Computed values

DFT (PBEsol) run on KInC2O6 in R-3, +1.6% (0001) biaxial strain, out-of-plane dimension fixed (remark: without LO-TO splitting) finished: highest optical phonon frequency at Γ = 1383 cm^-1
PBEsol+DMFT run on BaV2PdO8 in P-3, +2% (11-20) biaxial strain, out-of-plane dimension fixed finished: largest long-lived d-shell local moment in the paramagnetic state = 0.029 μB, largest equal-time local magnetic moment of any d shell = 1.108 μB
r²SCAN+D3(BJ) run on Si2MoWO10 in P-1 finished: average ε_∞ = 4.874, n_avg (long-wavelength limit, mean over directions) = 2.208
DFT (r2SCAN) run on Ge2O3 in R-3 finished: conduction-band effective mass = 1.19 m_0
MN12-SX run on HfIrCoAl in F-43m finished: magnetic moment = 0.25 μB/atom
DFT (PBEsol) run on Hf2N2S in P-3m1 finished: formation energy = -1.90 eV per atom
MEAM (force field) run on L10 VPt, uniaxial strain ∥ [001]: +1% (remark: without LO-TO splitting) finished: highest optical phonon frequency at Γ = 326 cm^-1
DFT (r2SCAN) run on Hf2AlO in P63/mmc, lattice fixed to that of Ti2AlO finished: e-ph resistivity at 300 K (I ∥ ab) = 25.16 μΩ·cm, phonon-induced electrical resistivity in the c direction at 300 K = 52.64 μΩ·cm, λ = 0.412, 300 K electron mean free path = 5.793 nm
DFT (PBEsol) run on Li3As in P63/mmc finished: computed band gap E_g = 0.54 eV
DFT (PBEsol) run on HgMg3Te2Se2 in Cmm2 finished: atomic volume = 30.0 Å³/atom
DFT (PBEsol) run on BaSrCu2Ga2 in P-3m1 finished: bulk modulus = 43 GPa
HISS run on AgBS2 in C2/m, lattice fixed to that of AgBSe2 finished: DOS within ~0.2 eV of E_F = 0.280 states/eV per atom
DFT (r2SCAN) run on NaIrSe2 in R3m finished: harmonic average of the effective mass of holes over crystal directions = 1.030 m_0
DFT (r2SCAN) run on Ti4AlSnC2 in P-6m2 finished: DOS within ~0.2 eV of E_F = 0.344 states/eV per atom
GAM run on SnPbGe3Si3 in Pm, under biaxial strain of +1.6% in the (001) plane (remark: without LO-TO splitting) finished: highest optical phonon frequency at Γ = 336 cm^-1
DFT (PBEsol) run on MgAgSe2O6 in C2/m finished: computed band gap E_g = 0.00 eV
hybrid DFT (HSE06) run on Ba3Rh6Zn2Cd in C2/m finished: DOS within ~0.4 eV of E_F = 0.355 states/eV per atom, formation energy referenced to the R-3m phases of BaRh2Zn and BaRh2Cd = 7.375 meV atom⁻¹
rVV10 run on PCl3 in P63, external pressure of 0.5 GPa finished: computed E_g^dir = 3.650 eV
WC run on defect stannite ZnIn2Se4 finished: formation energy = -0.56 eV per atom
DFT (r2SCAN) run on Ti4Pt4Ge3Si in Pmm2 (remark: doubtful) finished: conduction-band effective mass = 0.58 m_0
WC run on TaIrCo in P63/mmc finished: DOS within ~0.2 eV of E_F = 0.727 states/eV per atom
EV93 run on Rb3TaS2Se2 in Fmm2 finished: average ε_∞ = 3.476, n_avg (long-wavelength limit, mean over directions) = 1.864
DFT (r2SCAN) run on WRh2Al in I4/mmm, on the lattice of TaRh2Al finished: computed band gap E_g = 0.00 eV
HSE03 run on MgPd2Al in Fm-3m finished: computed band gap E_g = 0.00 eV
PET-OMat-S (machine-learned potential) run on MnGa2Se4 in I-4, under biaxial strain of -2.4% in the (001) plane (remark: without LO-TO splitting) finished: highest optical phonon frequency at Γ = 238 cm^-1; vs measured: unstrained MnGa2Se4 (I-4): highest zone-centre phonon 255.3 cm⁻¹ (single crystal, 295 K, polarised Raman)
CAM-B3LYP+SOC run on ordered Ba0.25Ca0.75Te in P4/mmm (remark: without LO-TO splitting) finished: highest optical phonon frequency at Γ = 196 cm^-1
DFT (r2SCAN) run on HfAu2Al in P63/mmc finished: DOS within ~0.2 eV of E_F = 0.438 states/eV per atom
BLYP run on Na2S2O5 in P21/m finished: conduction-band effective mass = 1.76 m_0
mBEEF run on MnPd in P4/mmm finished: computed band gap E_g = 0.00 eV
DFT (PBEsol) run on In2GaAsP2 in Cm finished: bulk modulus = 46 GPa
DFT (r2SCAN) run on AgCu2Pt in P-6m2 finished: formation energy = -0.01 eV per atom
MACE-MPA-0+D3(BJ) (machine-learned potential) run on Sr3Ca5As4 in C2 (remark: without LO-TO splitting) finished: highest optical phonon frequency at Γ = 205 cm^-1